Computed values

RaMgAsH (P3m1)
functional: r2SCAN
a-axis length: 4.558 Å
lattice constant c: 5.335 Å
density: 5.644 g cm⁻³
average nearest-neighbour interatomic distance: 2.291 Å

Sc₂CrMnCSi₂ (Cm), Cm-type order, 100% pairs of dissimilar atoms
functional: r2SCAN
remark: doubtful
a-axis length: 10.43 Å
cell parameter along the b axis: 3.585 Å
lattice constant c: 6.696 Å
density: 4.330 g cm⁻³
average nearest-neighbour interatomic distance: 2.158 Å

C₁₂H₄N₄S₃ (Pna2₁), external pressure of 1.5 GPa
functional: r2SCAN+D3(BJ)
a-axis length: 6.823 Å
cell parameter along the b axis: 18.43 Å
density: 1.936 g cm⁻³
average nearest-neighbour interatomic distance: 1.301 Å
minimum first-shell distance around S: 1.607 Å
longest S bond length in the first coordination shell: 1.723 Å
measured: C12H4N4S3 (Pna21): a = 7.227, b = 18.902, c = 8.36 Å (173 K, diffraction, on the paper's own axes)

NbTiMoS6 (P3m1), -1% biaxial strain in the (0001) plane
functional: r2SCAN+D3(BJ)
a-axis length: 3.243 Å
lattice constant c: 18.15 Å
density: 4.310 g cm⁻³
average nearest-neighbour interatomic distance: 2.425 Å
minimum first-shell distance around Ti: 2.407 Å
longest Ti bond length in the first coordination shell: 2.409 Å

Nb₂TiN₃ (Immm), -3% (100) biaxial strain
functional: r2SCAN
a-axis length: 3.132 Å
cell parameter along the b axis: 4.217 Å
lattice constant c: 9.052 Å
density: 7.659 g cm⁻³
average nearest-neighbour interatomic distance: 2.106 Å
minimum first-shell distance around Nb: 2.116 Å

RbK4CuSb2 (R-3m)
functional: HSE06
a-axis length: 5.988 Å
lattice constant c: 28.51 Å
density: 3.089 g cm⁻³
average nearest-neighbour interatomic distance: 3.187 Å

Hf₂MnCo₃ (R-3m), -1.5% (0001) biaxial strain
functional: PBEsol
a-axis length: 4.805 Å
lattice constant c: 11.64 Å
density: 12.60 g cm⁻³
average nearest-neighbour interatomic distance: 2.520 Å
minimum first-shell distance around Hf: 2.790 Å
longest Hf bond length in the first coordination shell: 2.935 Å

TaNb₂Si₂ (P4/mbm), -0.8% (110) biaxial strain
functional: r2SCAN
a-axis length: 6.699 Å
lattice constant c: 3.475 Å
density: 9.009 g cm⁻³
average nearest-neighbour interatomic distance: 2.522 Å
minimum first-shell distance around Si: 2.399 Å
longest Si bond length in the first coordination shell: 2.674 Å